monoclinic CoFeF6 (P2/m), transition: Néel
functional: r2SCAN+U fit to orders
Curie-Weiss temperature by the fit to orders: -834 K
magnon bandwidth by the fit to orders: 108 meV
magnon speed by the fit to orders: 30.6 km/s

rhombohedral molybdenum trifluoride (R-3c), transition: Néel
functional: r2SCAN+U fit to orders
Curie-Weiss temperature by the fit to orders: -52 K
magnon bandwidth by the fit to orders: 10 meV
magnon speed by the fit to orders: 3.6 km/s

FeCrO(PO4) (C2/c), transition: Néel
functional: r2SCAN+U fit to orders
Curie-Weiss temperature by the fit to orders: 8 K
magnon bandwidth by the fit to orders: 32 meV
magnon speed by the fit to orders: 4.1 km/s

monoclinic NiCrO(PO4) (C2/c), transition: Curie
functional: r2SCAN+U fit to orders
Curie-Weiss temperature by the fit to orders: -48 K
magnon bandwidth by the fit to orders: 18 meV
spin-wave stiffness by the fit to orders: 69 meV Å²

monoclinic Rb2TiVF6 (C2/m), transition: Curie
functional: r2SCAN+U fit to orders
Curie-Weiss temperature by the fit to orders: -636 K
magnon bandwidth by the fit to orders: 180 meV

rhombohedral Na2FeGaO4 (R-3m), transition: Curie
functional: r2SCAN+U fit to orders
Curie-Weiss temperature by the fit to orders: 84 K

tetragonal Rb6Cr5S8 (I4mm), transition: Curie
functional: r2SCAN fit to orders
Curie-Weiss temperature by the fit to orders: -1599 K

Cs2V2HBr5 (Ama2), transition: Néel
functional: r2SCAN+U fit to orders
Curie-Weiss temperature by the fit to orders: -530 K

TiVCl6 (R-3), transition: Curie
functional: r2SCAN+U fit to orders
Curie-Weiss temperature by the fit to orders: 47 K
magnon bandwidth by the fit to orders: 10 meV
spin-wave stiffness by the fit to orders: 66 meV Å²

orthorhombic CoMnO2 (Pmn21), transition: Néel
functional: r2SCAN+U fit to orders
Curie-Weiss temperature by the fit to orders: -638 K

orthorhombic MnVO3 (Cmcm), transition: Curie
functional: r2SCAN+U fit to orders
Curie-Weiss temperature by the fit to orders: 20 K
magnon bandwidth by the fit to orders: 132 meV
spin-wave stiffness by the fit to orders: 29 meV Å²
measured: MnVO3 (Pnma): Curie-Weiss temperature = -154 K (for Mn, fitted between 120 and 200 K, from the magnetic susceptibility, on a polycrystal)

monoclinic Cs2Co3F12 (C2/m), transition: Curie
functional: r2SCAN+U fit to orders
Curie-Weiss temperature by the fit to orders: -43 K

orthorhombic perovskite sodium manganese trifluoride, transition: Néel
functional: r2SCAN+U fit to orders
Curie-Weiss temperature by the fit to orders: -87 K
magnon bandwidth by the fit to orders: 9 meV
magnon speed by the fit to orders: 3.3 km/s
measured: Curie-Weiss temperature = -117 K (distorted perovskite, from high-temperature susceptibility)

rhombohedral cobalt titanate (R3c), transition: Néel
functional: r2SCAN+U fit to orders
Curie-Weiss temperature by the fit to orders: -37 K
magnon bandwidth by the fit to orders: 8 meV
magnon speed by the fit to orders: 2.7 km/s
measured: CoTiO3 (R-3): Curie-Weiss temperature = -9.3 K

monoclinic ferrous chloride (C2/m), transition: Néel
functional: r2SCAN+U fit to orders
Curie-Weiss temperature by the fit to orders: 16 K
measured: FeCl2 (R-3m): Curie-Weiss temperature = 20.4 K (magnetic susceptibility)

SrMnP2 (Cmme), transition: Néel
functional: r2SCAN fit to orders
Curie-Weiss temperature by the fit to orders: -117 K
magnon bandwidth by the fit to orders: 258 meV
magnon speed by the fit to orders: 92.4 km/s